First-principles data

Experimentally, unstrained SiO2 (P6222) has a volume of 13.23 Å³/atom (diffraction). Within BKS (force field), SiO2 (space group P6222) (+1.5% uniaxial strain along [1-100]) is found to have a cell volume per atom of 13.9 Å³ per atom.
Within PBEsol, SnGeO4 (space group Cmmm, orthorhombic) (uniaxial [010] strain of +2.4%) is found to have a calculated min. direct gap of 0.869 eV.
Within PBE, MgZn5O6 (space group Cm) (-1.2% biaxial strain in the (001) plane) is found to have a cell volume per atom of 12.2 Å³ per atom.
Within PBEsol, BaMgTe4 (space group P21/c, monoclinic) (remark: doubtful; without LO-TO splitting) is found to have a top zone-centre optical mode of 193 cm⁻¹.
Within PET-MAD-S 1.6 (machine-learned potential), HfSiC2 (space group R3m, rhombohedral) is found to have a wavenumber of the lowest-lying optical phonon at the Brillouin zone centre (negative if imaginary) of 145.0 cm⁻¹.
Within PBEsol, an atomically thin sheet of WO2 is found to have a wavenumber of the lowest-lying optical phonon at the Brillouin zone centre (negative if imaginary) of 489.7 cm⁻¹.
NiAs-type BaO (space group P63/mmc) (-1% biaxial strain in the (0001) plane) was studied in PBE+SOC, where its strain energy equals 2.139 meV per atom and its ⟨σ∥⟩ (tension positive) equals -1.669 GPa.
Hg5Se4Te (space group I-4m2, tetragonal) (uniaxial [001] strain of +2%) was studied in PBEsol (remark: without LO-TO splitting), where its top zone-centre optical mode equals 162 cm⁻¹.
AgCu3O2 (space group Cmce) was studied in r2SCAN, where its first-shell O bond distance (max.) equals 1.825 Å.
Within LDA, an atomically thin sheet of Hf2TiS6 is found to have an electron affinity (EA) of 5.81 eV.
Within MACE-MPA-0 (machine-learned potential), CsSbP2O8 (space group P-3, trigonal) (uniaxial [0001] strain of -1.6%) is found to have a strain energy of 0.566 meV per atom and a uniaxial stress (tension positive) of -0.693 GPa.
KMgScN2 (space group P-4m2, tetragonal) (uniaxial [001] strain of +2.4%) was studied in PET-OMAD-S+D3(BJ) (machine-learned potential), where its cell volume per atom equals 18.5 Å³ per atom.
Within PET-MAD-S 1.6 (machine-learned potential), CdAs (space group P63mc) is found to have a cell volume per atom of 27.0 Å³ per atom.
Within MACE-MPA-0 (machine-learned potential), LaMnGa2 (space group P4/mmm, tetragonal) is found to have a wavenumber of the lowest-lying optical phonon at the Brillouin zone centre (negative if imaginary) of 72.33 cm⁻¹.
Measurements on AlN (F-43m) find a smallest direct gap of 5.93 eV (film, spectroscopic ellipsometry). 3C-AlN was studied in GW (G0W0 from PBE), where its calculated min. direct gap equals 5.576 eV.
Within SCAN, TaC (space group Fm-3m, cubic) (lattice parameters set to ZrC values) is found to have an electronic DOS in a window of about ±0.2 eV centered on the Fermi energy of 0.359 states/eV per atom and a mean carrier speed at the Fermi energy of 8.843 10⁵ m/s.
WGeSi (space group Pm, monoclinic) (biaxial ε∥ = -2%, (001) plane) was studied in PBE, where its electronic DOS in a window of about ±0.4 eV centered on the Fermi energy equals 0.196 states/eV per atom, its strain energy equals 18.60 meV per atom and its ⟨σ∥⟩ (tension positive) equals -10.47 GPa.
Within LDA, BeTeO4 (space group I-4, tetragonal) is found to have a calculated min. direct gap of 2.794 eV.
Sc3InN4 (space group R-3m, rhombohedral) (under uniaxial strain of -4.5% in the [0001] direction, other dimensions fixed) was studied in LDA, where its calculated energy gap equals 0.56 eV.
In the lab, unstrained LaS (Fm-3m) shows a volume of 24.24 Å³/atom (diffraction). rock-salt LaS (space group Fm-3m) (+2% biaxial strain in the (001) plane) was studied in PBE, where its cell volume per atom equals 26.3 Å³ per atom.
Within PBEsol, MnZnSe2 (space group C2/m, monoclinic) (biaxial ε∥ = +1%, (001) plane) is found to have a maximum atom-resolved spin moment of 4.003 Bohr magnetons, a strain energy of 1.179 meV per atom and a ⟨σ∥⟩ (tension positive) of 1.179 GPa.
Within PBEsol, W2Ti2Si3Ge (space group Pm, monoclinic) is found to have an E_f of -0.31 eV per atom.
Within MACE-MPA-0 (machine-learned potential), Co2PBr (space group P-6m2, hexagonal) ((0001) biaxial strain, ε∥ = -1.5%, ε⊥ = 0) is found to have a strain energy of 3.383 meV per atom and a ⟨σ∥⟩ (tension positive) of -2.385 GPa.
Within CHGNet 0.3.0 (machine-learned potential), HfTiN2 (space group P-6m2, hexagonal) (uniaxial [1-100] strain of -1%) is found to have a strain energy of 0.504 meV per atom and a uniaxial stress (tension positive) of -1.636 GPa.